Simulation summary

PBEsol, for the best-conducting or the mean polarisation predicts that CaZn₂Al₂ in I4/mmm (wavelength: 633, thickness: 10) (remark: above a zero of ε1 at 1.33 eV that is too damped to count) has a lowest plasmon energy (best-conducting or mean polarization) of 12.66 eV.

r²SCAN gives LiTi₂Mo in Fm3̄m a ρ of 5.34 g/cm³, a formation energy ΔEcp relative to the most competing phases of 204 meV/atom, a cohesive energy per atom of 4.01 eV/atom and an electronic DOS g(EF) of 0.70 per eV per atom.

r²SCAN predicts that CrRuP4 in P2/m has a net magnetic moment μ of 0.00 μB/atom.

r²SCAN gives Cs₂Tl₂V₂O₇ in P3m1 a hole effective mass in the heaviest direction of 4.56 m0, a splitting between the top two valence bands at the VBM of 0.43 eV, a smallest splitting between the lowest and next conduction bands near the conduction band minimum of 0.00 eV and a minimum VB1–VB2 splitting over states near the VBM of 0.02 eV.

an independent-particle absorption spectrum (r²SCAN, shifted to HSE06's gap) predicts that BaCuInSe3 in Cmcm (gap: HSE06, wavelength: 589, thickness: 500) has a calculated offset of the absorption edge above Eg of 0.10 eV, a 589 nm refractive index of 3.19 and an optical birefringence at 589 nm of 0.618.

r²SCAN predicts that Na5HfAs3 in P21/c has a ρ of 3.94 g/cm³, a formation energy ΔEcp relative to the most competing phases of -15 meV/atom and a cohesive energy per atom of 3.01 eV/atom.

HSE predicts that P2TeO7 in P21/c has a calculated band-gap energy of 5.87 eV.

r²SCAN+rVV10 predicts that defect chalcopyrite CdIn2Te4 in I-4 has a calculated band-gap energy of 1.34 eV. Experiment gives it a band gap of 1.2 eV (295 K, photocurrent spectroscopy).

r²SCAN+rVV10 predicts that (NO₂)AgF₄ in P1̄ has a ΔHf of -0.88 eV/atom.

r²SCAN predicts that Rh₆BeAs₄ in P6̄m2 has a net magnetic moment μ of 0.00 μB/atom.

r²SCAN gives Na4LiMg2AlF12 in P-1 a calculated band-gap energy of 7.98 eV.

r²SCAN+rVV10, from the optical spectrum predicts that Ca₂Cu in Pnma has a free-carrier plasma energy of 3.45 eV.

r²SCAN predicts that HfCu₂Si₂ in I4/mmm has a formation energy ΔEcp relative to the most competing phases of 16 meV/atom and an electronic DOS g(EF) of 0.21 per eV per atom.

HSE gives MgAuAs in Cmcm a ΔHf of -0.38 eV/atom.

r²SCAN gives Th₂GeO₂ in I4/mmm a ρ of 9.80 g/cm³, a cohesive energy per atom of 7.07 eV/atom and an electronic DOS g(EF) of 0.091 per eV per atom.

r²SCAN predicts that YNb6Sn6 in P6/mmm has a r.m.s. velocity on the Fermi surface of 4.65 10⁵ m/s and a middle plasma frequency divided by the lowest of 1.2.

r²SCAN+rVV10 predicts that Ba2PdTe4 in Immm has a cell volume per atom of 33.8 Å³ per atom.

r²SCAN gives Sb₂Se₂S in P2₁/m an ε_inf of 11.07, a wavenumber of the lowest optical phonon at the Γ point of 34 cm-1, a highest Γ-point phonon frequency including LO–TO splitting of 341 cm-1 and a mean polar phonon frequency of 46 cm-1.

HSE gives LiBiSe2 in R-3m a calculated band-gap energy of 1.57 eV.

r²SCAN+rVV10 gives sodium yttrium bromide in P2₁/c a ΔHf of -1.93 eV/atom.

r²SCAN gives Cs4MgBr6 in R-3c a K0 of 13 GPa, a modulus of rigidity (G) of 8 GPa and an elastic modulus of 19 GPa.

HSE gives beryllium titanate in R3̄c a calculated Eg (direct) of 4.14 eV.

r²SCAN+rVV10 gives MgHfCr₄Ga₂ in P4/mmm a ΔHf of -0.12 eV/atom.

r²SCAN gives potassium hexaboride in Pm3̄m a highest Γ-point phonon frequency without LO–TO splitting of 1224 cm-1, a minimum optical vibrational frequency of 219 cm-1 and an rms vibrational wavenumber of 641 cm-1.